Simulation summary

We ran PBEsol+D3 on orthorhombic H2O (space group C2221) and found that its computed band gap is 5.6 eV. When H2O (ice, P63/mmc) is measured, the optical gap is 7.4 eV (ultraviolet absorption edge).
We ran DFT (LDA) on rhombohedral CoNi3Al4 (space group R3) and found that its computed band gap is 0.0 eV.
We ran DFT-PBEsol on tetragonal Sc5InN6 (space group P4/mmm) (remark: doubtful: the gap is so narrow that the bands may be crossed or inverted) and found that its computed band gap is 0.0 eV.
When orthorhombic ordered W0.75Mo0.25Se2 (space group Imm2) (-1% biaxial strain in the (001) plane) is calculated with GFN1-xTB (tight binding), the computed band gap is 1.2 eV.
We ran GW (G₀W₀@PBE) on trigonal ordered AlTe0.5Se0.5 (space group P3m1) and found that its computed band gap is 1.8 eV.
We ran B3LYP+D3(BJ)-ATM on Ga3AlN4 (space group R-3m) and found that its computed band gap is 2.9 eV. Experiment gives Ga3AlN4 (alloy, P63mc) a band gap of 3.95 eV (film, 106 nm, 300 K, spectroscopic ellipsometry).
When orthorhombic ordered Na0.5Li0.5AlSe2 (space group C2221) is calculated with HSE06@PBE, the computed band gap is 3.5 eV.
When rhombohedral BiSb3S3Te3 (space group R3m) (-2% uniaxial strain along [100]) is calculated with DFT (LDA), the computed band gap is 0.2 eV.